Computed values

- Li1 Na2 Ni3 O6 (#2), (010) plane strained biaxially by -3%: r2SCAN net magnetization 0.25 Bohr magnetons per atom
- Mo2 N5 W3 (#8), (100) plane strained biaxially by +0.5%: r2SCAN unit-cell parameter a 7.529 Å, unit-cell edge length b 2.873 Å, lattice parameter c 10.01 Å, theoretical density 13.22 g cm⁻³, mean nearest-neighbour distance 2.146 Å, shortest bond length from N to its first coordination sphere 2.132 Å
- Pb2 Se5 Sn8 Te5 (#8), (001) plane strained biaxially by -2.4%: PBEsol E$_{strain}$ 9.072 meV atom⁻¹, avg. in-plane stress (+ = tension) -2.187 GPa
- Ba1 Mn1 Sb2 (#139), external pressure of 2 GPa: WC volume 27.9 Å3/atom; vs experimental value: Ba1 Mn1 Sb2 (I4/mmm) at ambient pressure: volume = 31.22 Å³/atom (diffraction)
- Cd1 Ni2 O4 (#227): LDA electronic DOS in a window of about ±0.4 eV centered on the Fermi energy 0.596 states/eV per atom, electron spin polarization in an energy window around E$_F$ 56.11 %, highest spin magnetic moment among all atomic sites 0.657 Bohr magnetons
- Ge1 Si1 (#51), (100) plane strained biaxially by +2.4%: GFN1-xTB (tight binding) volume 23.9 Å3/atom
- full-Heusler NbFe$_2$Al (#225), (001) plane strained biaxially by -1.5%: PET-OMat-S (machine-learned potential) (remark: without LO-TO splitting) top zone-centre optical mode 352 cm-1
- KCo2In9 (P6/mmm), +3% biaxial strain in the (10-10) plane, other dimensions held: r2SCAN electronic DOS in a window of about ±0.4 eV centered on the Fermi energy 0.370 states/eV per atom, E$_{strain}$ 15.25 meV atom⁻¹, avg. in-plane stress (+ = tension) 3.248 GPa
- lead zirconate titanate 50/50 (#160): PBE (remark: doubtful: it includes the strain energy of another functional's geometry) relative energy vs. the Amm2 polymorph -1.05 meV atom⁻¹
- K3 Sb1 Te4 (#217): MACE-MPA-0 (machine-learned potential) Voigt–Reuss–Hill shear modulus 2.89 GPa, isotropic Young's modulus in the Voigt–Reuss–Hill (VRH) scheme 7.94 GPa, stiffness matrix element C11 19.00 GPa, stiffness matrix element C12 5.87 GPa, stiffness matrix element C44 1.55 GPa
- TaSn2Se6 (P-3m1), on the lattice of VSn2Se6: rev-vdW-DF2 electronic DOS in a window of about ±0.2 eV centered on the Fermi energy 0.269 states/eV per atom
- Al1 C1 Nb1 Ti1 (#187): PBEsol volume 13.9 Å3/atom
- Co1 Ni1 Pt1 W1 (#47), (001) plane strained biaxially by +1.6%: PBEsol unit-cell parameter a 3.581 Å, unit-cell edge length b 3.777 Å, lattice parameter c 3.798 Å, theoretical density 16.05 g cm⁻³, mean nearest-neighbour distance 2.603 Å, shortest bond length from W to its first coordination sphere 2.603 Å
- Ga1 In1 O3 (#8), under uniaxial strain of -1.5% in the [010] direction: PBEsol E$_{strain}$ 1.991 meV atom⁻¹, axial stress under uniaxial loading (tensile positive) -3.366 GPa
- niobium(IV) sulfide, freestanding sheet: PBE mean nearest-neighbour distance 2.482 Å, z$_{max}$ − z$_{min}$ of the atomic positions 3.122 Å, unit-cell parameter a 3.343 Å, average Nb-site bond length (6 nearest neighbors) 2.482 Å
- strontium dibromide (#225), keeping the SrCl$_2$ lattice: PW91 Voigt–Reuss–Hill shear modulus 14.18 GPa, isotropic Young's modulus in the Voigt–Reuss–Hill (VRH) scheme 39.47 GPa, stiffness matrix element C11 101.6 GPa, stiffness matrix element C12 40.03 GPa, stiffness matrix element C44 7.94 GPa
- SiO2 (Pna21), -0.8% uniaxial strain along [001]: PBEsol calculated minimum vertical band gap 5.749 eV; vs experimental value: unstrained SiO2 (P42/mnm): optical gap = 8.75 eV (single crystal, 290 K, optical absorption threshold)
- C8 Si7 Sn1 (#160): PET-OMAD-S (machine-learned potential) ΔH$_f$ -0.07 eV per atom
- Cd2 Hg1 Se1 Te2 (#156): r²SCAN+rVV10 (remark: doubtful: it includes the strain energy of another functional's geometry) ΔH$_f$ -0.42 eV per atom
- aluminum orthoniobate (#14), external pressure of 6 GPa: HSE06@PBE calculated band gap 3.58 eV
- Be2 S1 Te1 (#115): AM05 calculated band gap 1.56 eV
- O8 Ti3 V1 (#8), (001) plane strained biaxially by -1%: MACE-MPA-0+D3(BJ) (machine-learned potential) volume 11.9 Å3/atom
- 6H-carborundum, P63mc starting geometry: PET-OMAD-S (machine-learned potential) stiffness matrix element C44 150.6 GPa; vs experimental value: C44 = 169 GPa (6H, single crystal)
- C1 Hf2 N3 Nb2 (#6): PET-OMat-S (machine-learned potential) volume 11.6 Å3/atom